Simulation summary

hcp Ru (P63/mmc), -1% biaxial strain in the (0001) plane by LDA -> density of states within about 0.2 eV of the Fermi level 0.753 states/eV per atom, mean Fermi velocity 7.159 10⁵ m/s
D019 Ti3Sn (P63/mmc) by PBE -> density of states within about 0.2 eV of the Fermi level 1.029 states/eV per atom
hexagonal MnFeGe (P63/mmc), biaxially strained by +0.5% in the (0001) plane by LAK -> density of states within about 0.2 eV of the Fermi level 0.945 states/eV per atom, spin polarisation near the Fermi level -67.41 %, largest spin moment on one atom 3.361 μB
hexagonal HfReS2Se2 (P-6m2), biaxially strained by +2.4% in the (0001) plane by r2SCAN -> density of states within about 0.2 eV of the Fermi level 0.367 states/eV per atom
tetragonal Nb2CN (P4/mmm) by PBE -> density of states within about 0.2 eV of the Fermi level 0.453 states/eV per atom, mean Fermi velocity 7.610 10⁵ m/s
cubic CrAl3 (Pm-3m) by PBE -> density of states within about 0.2 eV of the Fermi level 0.362 states/eV per atom, mean Fermi velocity 5.772 10⁵ m/s, spin polarisation near the Fermi level -3.24 %, largest spin moment on one atom 2.352 μB
IrPd3Si4 (Pm), on the lattice of IrNi3Si4 by optB86b-vdW -> density of states within about 0.2 eV of the Fermi level 0.197 states/eV per atom
orthorhombic PtNiSi2 (Pmn21) by LDA -> density of states within about 0.2 eV of the Fermi level 0.271 states/eV per atom
face-centered cubic elemental cadmium by AM05 -> density of states within about 0.2 eV of the Fermi level 0.373 states/eV per atom, elastic constant C11 94.28 GPa, elastic constant C12 49.75 GPa, elastic constant C44 2.88 GPa
hexagonal MoSiC2 (P63mc) by PBE -> density of states within about 0.2 eV of the Fermi level 0.446 states/eV per atom
L12 Pt3Ga by r2SCAN -> density of states within about 0.2 eV of the Fermi level 0.636 states/eV per atom, mean Fermi velocity 3.627 10⁵ m/s, shear modulus (Hill average) 87.87 GPa, Young's modulus (Hill average) 235.0 GPa, elastic constant C11 333.1 GPa, elastic constant C12 194.1 GPa
cubic MnCo2Ge (Fm-3m) by WC -> density of states within about 0.2 eV of the Fermi level 0.319 states/eV per atom, mean Fermi velocity 5.063 10⁵ m/s, spin polarisation near the Fermi level 98.06 %, largest spin moment on one atom 2.931 μB [experimental value: ordered moment 3.6 μB (L21, for Mn)]
delta-titanium(III) nitride by LDA -> density of states within about 0.2 eV of the Fermi level 0.404 states/eV per atom, mean Fermi velocity 7.299 10⁵ m/s
hexagonal LiHg3 (P63/mmc), +3.6% (0001) biaxial strain, out-of-plane dimension fixed by PBEsol -> density of states within about 0.2 eV of the Fermi level 0.315 states/eV per atom, mean in-plane stress, positive in tension 2.525 GPa
HfTaSnS6 (P3m1), at 2 GPa by PBE+D3(BJ) -> density of states within about 0.2 eV of the Fermi level 0.251 states/eV per atom
cubic CuAu3 (Pm-3m), at the lattice parameters of LiAu3 by LDA+SOC (remark: doubtful) -> density of states within about 0.2 eV of the Fermi level 0.280 states/eV per atom, mean Fermi velocity 8.450 10⁵ m/s
monoclinic titanium(II) oxide by PBE (remark: doubtful) -> density of states within about 0.2 eV of the Fermi level 0.292 states/eV per atom
Sr2HfRuO6 (I4/m), +2% biaxial strain in the (001) plane by PBE -> density of states within about 0.2 eV of the Fermi level 0.271 states/eV per atom, spin polarisation near the Fermi level -97.35 %, largest spin moment on one atom 1.410 μB
InGaP2 (R-3m) by PW91+SOC -> density of states within about 0.2 eV of the Fermi level 0.556 states/eV per atom, mean Fermi velocity 6.657 10⁵ m/s
monoclinic AuInSn (Cm) by PBEsol -> density of states within about 0.2 eV of the Fermi level 0.329 states/eV per atom
BaSi (Cmcm) by PBE -> density of states within about 0.2 eV of the Fermi level 0.349 states/eV per atom, mean Fermi velocity 3.384 10⁵ m/s
TaSnS2Se2, 2D form, biaxially strained in plane by -1.6% by PBE -> density of states within about 0.2 eV of the Fermi level 0.424 states/eV per atom, energy relative to the unstrained cell 3.347 meV/atom, mean in-plane stress, positive in tension -1.054 N/m
cubic Ba2FeTeO6 (Fm-3m) by revPBE (remark: doubtful) -> density of states within about 0.2 eV of the Fermi level 0.065 states/eV per atom, spin polarisation near the Fermi level -48.13 %
rhombohedral Mn2FeNbO6 (R3) by PBEsol (remark: not the ground state) -> density of states within about 0.2 eV of the Fermi level 0.415 states/eV per atom, spin polarisation near the Fermi level -81.37 %, largest spin moment on one atom 3.997 μB
C15 LuFe2 (Fd-3m), spins ferromagnetic by SCAN -> density of states within about 0.2 eV of the Fermi level 0.999 states/eV per atom, spin polarisation near the Fermi level -63.00 %, largest spin moment on one atom 2.339 μB [experimental value: LuFe2 (Fd-3m): ordered moment 1.7 μB (for Fe, by neutron diffraction)]
rhombohedral PtCoOSe (R3m), biaxially strained by -0.8% in the (0001) plane by PBEsol (remark: doubtful) -> density of states within about 0.2 eV of the Fermi level 0.425 states/eV per atom
TiNbRu4Al2 (P4/mmm), -2% biaxial strain in the (001) plane by LAK -> density of states within about 0.2 eV of the Fermi level 0.549 states/eV per atom
ZrHf3Si4 (Pmm2), on the lattice of ZrTi3Si4 by PBEsol -> density of states within about 0.2 eV of the Fermi level 0.371 states/eV per atom
cubic MnZn (Pm-3m) by optB88-vdW -> density of states within about 0.2 eV of the Fermi level 0.586 states/eV per atom, mean Fermi velocity 2.979 10⁵ m/s, spin polarisation near the Fermi level -40.00 %, largest spin moment on one atom 2.815 μB [experimental value: Mn0.50Zn0.50 (alloy, β1, CsCl type, Pm-3m): ordered moment 3.4 μB (for Mn, canted, total Mn moment, neutron diffraction)]
D03 Fe3Ga (Fm-3m) by PBEsol -> density of states within about 0.2 eV of the Fermi level 0.935 states/eV per atom, mean Fermi velocity 2.552 10⁵ m/s, spin polarisation near the Fermi level -44.27 %, largest spin moment on one atom 2.435 μB [experimental value: ordered moment 1.7 μB (for Fe)]
LaSb2As3 (P-6m2), +1.5% biaxial strain in the (10-10) plane by r2SCAN+D3(BJ) (remark: doubtful) -> density of states within about 0.2 eV of the Fermi level 0.286 states/eV per atom
tetragonal Pd3Ni3Cd2N2 (P4mm) by PBE -> density of states within about 0.2 eV of the Fermi level 0.616 states/eV per atom